Q: What does r²SCAN+rVV10 give for a configurationally random alloy of BaAgBi0.233P0.767 in P63/mmc?
A: The E_form is -0.85 eV per atom.

Task: estimate the r²SCAN result for a configurationally random alloy of Mo0.476Nb0.524Si2 in P6222.
Answer: E_form -0.48 eV per atom

Task: estimate the r²SCAN+rVV10 result for a random alloy of HgSe0.5Te0.5 in P3221.
Answer: E_form -0.19 eV per atom

Q: What does r²SCAN+U give for CuMnVO4 in Cmcm?
A: The E_form is -1.93 eV per atom.

Task: estimate the r²SCAN result for orthorhombic Cr3CP in Cmcm.
Answer: E_form -0.24 eV per atom

Q: What does r²SCAN+rVV10 give for SrSI in C2/m?
A: The E_form is -1.77 eV per atom.

Q: What does r²SCAN+U give for rhombohedral NiMnF6 in R-3?
A: The E_form is -2.46 eV per atom.

Task: estimate the r²SCAN result for a configurationally random alloy of Hf0.5Sm0.5N in Fm-3m.
Answer: E_form -1.80 eV per atom

Task: estimate the r²SCAN result for orthorhombic UAl4 in Imma.
Answer: E_form -0.23 eV per atom
In the lab, it shows a formation enthalpy of -130.5 kJ/mol (powder, 293 K, acid solution calorimetry).

Q: What does r²SCAN+U give for orthorhombic Ba2FeWO6 in Immm?
A: The E_form is -2.68 eV per atom.

Q: What does r²SCAN give for rhombohedral BaPtF6 in R-3m?
A: The E_form is -2.67 eV per atom.

Q: What does r²SCAN+U give for cubic Y2Fe2O7 in Fd-3m?
A: The E_form is -2.58 eV per atom.

Task: estimate the r²SCAN+rVV10 result for a configurationally random alloy of In0.246Al0.754P in F-43m.
Answer: E_form -0.63 eV per atom

Q: What does r²SCAN+rVV10 give for chalcopyrite CdGeAs2?
A: The E_form is -0.13 eV per atom.
As measured, it has a formation enthalpy of -64.8 kJ/mol.

Task: estimate the r²SCAN result for a configurationally random alloy of Ti1.5Ta1.5Ge in I-4.
Answer: E_form -0.42 eV per atom

Q: What does r²SCAN+rVV10 give for triclinic C12H12Br2HgN2 in P-1?
A: The E_form is -0.10 eV per atom.

Task: estimate the r²SCAN result for orthorhombic MnCo2 in Cmcm.
Answer: E_form -0.14 eV per atom

Task: estimate the r²SCAN result for a configurationally random alloy of LuAgAu3 in I4/m.
Answer: E_form -0.55 eV per atom

Task: estimate the r²SCAN+U result for a configurationally random alloy of CaV0.5Ti0.5O3 in Pnma.
Answer: E_form -3.20 eV per atom

Task: estimate the r²SCAN+rVV10 result for alpha-Mg3Sb2.
Answer: E_form -0.49 eV per atom
Measurements on Mg3Sb2 (P-3m1) find a formation enthalpy of -68 kcal/mol.

Q: What does r²SCAN give for orthorhombic Pr3NS3 in Pnma?
A: The E_form is -2.18 eV per atom.

Task: estimate the r²SCAN result for a random alloy of Ag0.492Al0.508 in Fm-3m.
Answer: E_form 0.00 eV per atom

Task: estimate the r²SCAN+rVV10 result for a configurationally random alloy of MgTe0.489Se0.511 in F-43m.
Answer: E_form -1.23 eV per atom

Q: What does r²SCAN give for cubic Gd3Ga5O12 in Ia-3d?
A: The E_form is -2.77 eV per atom.